Simulation summary

beta-GaLiO₂ by PET-OMAD-S (machine-learned potential) -> V/N 10.8 A^3/atom [experimental value: volume 10.75 Å³/atom (diffraction)]
rhombohedral BiLiO₃ [#148] by revPBE -> heat of formation -1.00 eV per atom
ZnCdSeTe [P3m1], +2% biaxial strain in the (11-20) plane, other dimensions held by PBEsol+D3(BJ) (remark: doubtful: so small a gap may close between the k-points) -> calculated band gap 0.08 eV
Tl3Br2I [P-6m2], +1% uniaxial strain along [0001] by HSE06@PBE -> calculated band gap 2.23 eV
monoclinic Cu₃GeO₄ [#8] by rev-vdW-DF2 (remark: doubtful) -> unit-cell parameter a 5.415 Å, minimum distance from Ge to its nearest neighbors 1.945 Å
cubic Bi₃Ca [#221], on the lattice of BaBi3 by DFT (PBEsol) -> nearest-neighbor distance averaged over all atoms 3.577 Å, ⟨d⟩ from the Ca site to its 12 NNs 3.577 Å
tetragonal NaInO [#123], +2.4% biaxial strain in the (001) plane, other dimensions held by PBE+rVV10L -> calculated band gap 0.00 eV
rhombohedral CuCo [#166] by DFT (PBEsol) -> V/N 10.8 A^3/atom
tetragonal CrB, -1.5% uniaxial strain along [100] by DFT (r2SCAN) -> electronic DOS in a window of about ±0.2 eV centered on the Fermi energy 0.471 states/eV per atom
orthorhombic Mo₃WS₂Te₆ [#44] by rev-vdW-DF2 -> V/N 23.6 A^3/atom
monoclinic AlGaIn₄P₆ [#6], +3% uniaxial strain along [100] by DFT (PBE) -> strain energy per atom 6.384 meV per atom, uniaxial stress (tension positive) 2.825 GPa
ilmenite-type MgGeO3 [R-3] by GLLB-SC -> harmonic mean of the directional hole effective masses 2.254 m_0